Calculated properties

formula  space group  system  theory  remark  result  experiment
rock-salt SrTe  Fm-3m  -  DFT (PBEsol)  without LO-TO splitting  highest Γ-point phonon frequency 120 cm^-1  -
NaNCO  R3m  -1% biaxial strain in the (0001) plane  r2SCAN meta-GGA  -  a-axis length 3.525 Å; c-axis lattice parameter 15.14 Å; density 1.987 g/cm³; mean nearest-neighbour distance 1.502 Å; shortest center-to-vertex distance in the N coordination polyhedron 1.185 Å; longest N–neighbour distance in the first coordination sphere 1.185 Å  unstrained NaNCO (F5_1 type, R3m): density 1.937 g/cm³; unstrained NaNCO (R3m): a = 3.576, c = 15.1 Å
CaCN2  R-3m  at 4 GPa  DFT (PBEsol)  -  a-axis length 3.567 Å; c-axis lattice parameter 14.73 Å; density 2.460 g/cm³; mean nearest-neighbour distance 1.522 Å; shortest center-to-vertex distance in the C coordination polyhedron 1.231 Å; longest C–neighbour distance in the first coordination sphere 1.231 Å  CaCN2 (R-3m) at ambient pressure: a = 3.701, c = 14.714 Å (diffraction), density 2.29 g/cm³ (given as specific gravity)
zinc-blende GaP  F-43m  -  PBEsol+D3(BJ)  -  average volume per atom 19.6 Å3/atom  volume 20.24 Å³/atom (diffraction)
Mo2NbW  P2/m  on the lattice of TaNbMo2  DFT (PBEsol)  -  electron-phonon coupling constant λ 0.240; electron mean free path λ (300 K) 19.72 nm  -
Na2HgO2  I4/mmm  -4.5% biaxial strain in the (001) plane, other dimensions held  DFT (PBEsol)  -  mean nearest-neighbour distance 2.114 Å  -
Li3As  Fm-3m  -  SevenNet-l3i5 (machine-learned potential)  -  average volume per atom 14.4 Å3/atom  Li3As (P63/mmc): volume 16.27 Å³/atom (diffraction)
fluorite-type NbH2  Fm-3m  -  DFT (PBEsol)  -  maximum zone-centre vibrational frequency of the computational cell 1377 cm^-1; Poisson's ratio from the Hill-averaged bulk and shear moduli 0.311; isotropic aggregate V_P 6.659 km s⁻¹; transverse elastic wave velocity in the polycrystal 3.486 km s⁻¹; θ_D from elastic constants 588.6 K  -
Mg2Si  Fm-3m  +1.5% uniaxial strain along [001]  PET-OMat-S (machine-learned potential)  -  average volume per atom 21.7 Å3/atom  unstrained Mg2Si (Fm-3m): volume 21.34 Å³/atom (diffraction)
sphalerite-type CdTe  -  +1% biaxial strain in the (001) plane  DFT (PBEsol)  -  average volume per atom 34.4 Å3/atom  unstrained CdTe (F-43m): volume 34.01 Å³/atom (diffraction)
ordered Mg0.25Cd0.75Ag  Im-3m  -  DFT (PBEsol)  -  ΔE_f -0.12 eV atom⁻¹  -
alpha-Ti  -  at 6 GPa  r2SCAN meta-GGA  -  min. optical phonon freq. at Γ (imag. as negative) 148.0 cm^-1  -
ordered In0.5Ga0.5N  P-4m2  -1.2% uniaxial strain along [001]  DFT (PBEsol)  -  θ_D from elastic constants 465.6 K  -
GaScPAs  R3m  on the lattice of InGaPAs  DFT (PBEsol)  -  K_0 68 GPa  -
zinc-blende Si0.5Ge0.5  -  -  GLLB-SC  -  calculated E_gap 0.94 eV  Si0.5Ge0.5 (alloy, amorphous): optical gap 1.45 eV (film, hydrogenated a-Si,Ge:H, about 50 at.% Ge, glow discharge, Tauc plot)
Al6WTa  Cmmm  -  WC  -  DOS within ~0.2 eV of E_F 0.358 states/eV per atom  -
ordered Hf0.5Ti1.5AlC  P3m1  -  PET-OMat-S (machine-learned potential)  -  elastic constant C44 96.71 GPa; Poisson's ratio from the Hill-averaged bulk and shear moduli 0.194; isotropic aggregate V_P 6.916 km s⁻¹; transverse elastic wave velocity in the polycrystal 4.260 km s⁻¹; θ_D from elastic constants 571.1 K  -
ZnBeSe2  R3m  +0.5% biaxial strain in the (0001) plane  DFT (PBEsol)  -  G_VRH 37.02 GPa; modulus of elasticity (Hill average) 94.26 GPa; elastic constant C11 120.8 GPa; elastic constant C12 42.97 GPa; elastic constant C13 38.39 GPa  -
beta-GaNi  -  -  SCAN  -  average volume per atom 11.8 Å3/atom  volume 12.02 Å³/atom (diffraction)
TlSe-type InTlSe2  -  -  DFT (PBEsol)  -  calculated minimum direct energy gap 0.400 eV  smallest direct gap 1.36 eV (TlSe type, single crystal, forbidden direct transition, extrapolated to zero pressure, optical absorption)
MoTaN2  Imm2  -  WC  -  DOS within ~0.2 eV of E_F 0.341 states/eV per atom; mean carrier speed at the Fermi energy 5.066 10⁵ m/s  -
In2ScYN4  R-3m  -  PET-OMAD-S (machine-learned potential)  -  elastic constant C44 71.17 GPa; Poisson's ratio from the Hill-averaged bulk and shear moduli 0.283; isotropic aggregate V_P 6.531 km s⁻¹; transverse elastic wave velocity in the polycrystal 3.591 km s⁻¹; θ_D from elastic constants 512.1 K  -
zinc-blende SiC  -  -  PBEsol+D3(BJ)  -  electron band mass 0.27 m₀  electron mass 0.31 m_e (zincblende)
rhombohedral Al4C3  R-3m  -  PET-OMat-S (machine-learned potential)  -  min. optical phonon freq. at Γ (imag. as negative) 160.5 cm^-1; average lattice thermal conductivity at room temperature 22.43 W m⁻¹ K⁻¹; phonon thermal conductivity perpendicular to the c-axis at room temperature 23.73 W m⁻¹ K⁻¹; lattice thermal conductivity parallel to c (300 K) 19.83 W m⁻¹ K⁻¹; mean κ_lat of the monoisotopic crystal at room temperature 22.48 W m⁻¹ K⁻¹  -
Al3P2Sb  I-4m2  -  PBE+D3  doubtful  harmonic average of the effective mass of holes over crystal directions 0.276 m₀  -
CdNi3N  Pm-3m  +3% biaxial strain in the (001) plane  AM05  -  DOS within ~0.2 eV of E_F 0.685 states/eV per atom; ΔE vs. the undeformed cell 19.68 meV per atom; mean in-plane normal stress in the tension-positive convention 9.014 GPa  -
B2 AuLu  Pm-3m  +1.5% biaxial strain in the (001) plane  PBE+D3(BJ)  -  average volume per atom 21.6 Å3/atom  unstrained AuLu (Pm-3m): volume 21.35 Å³/atom (diffraction)
delafossite AgInO2  R-3m  at 20 GPa  HSE06@PBE  -  calculated minimum direct energy gap 2.943 eV  AgInO2 (3-layer polytype, R-3m) at ambient pressure: smallest direct gap 3.0 eV (powder, diffuse reflectance)
Sn2Ir  Fm-3m  -  r2SCAN meta-GGA  -  electron-phonon coupling constant λ 0.479; electron mean free path λ (300 K) 8.862 nm  -
InSc2N3  I4/mmm  -  DFT (PBEsol)  -  a-axis length 3.202 Å; c-axis lattice parameter 13.68 Å; density 5.842 g/cm³; mean nearest-neighbour distance 2.217 Å; shortest center-to-vertex distance in the N coordination polyhedron 2.194 Å; longest N–neighbour distance in the first coordination sphere 2.349 Å  -
MoTa3C2  P3m1  -  r2SCAN meta-GGA  -  ΔE_f -0.59 eV atom⁻¹  -
cristobalite-type BAsO4  -  at 6 GPa  PET-OMat-S (machine-learned potential)  -  average volume per atom 10.9 Å3/atom  BAsO4 (I-4) at ambient pressure: volume 11.26 Å³/atom (diffraction)